gillespite-type CaCrSi4O10: theory against experiment

### Volume
| source | value | notes |
|---|---|---|
| r²SCAN+U | 12.93 Å³/atom | calculated |
| expt. | 12.86 Å³/atom | diffraction |
| expt. | 12.86 Å³/atom | diffraction |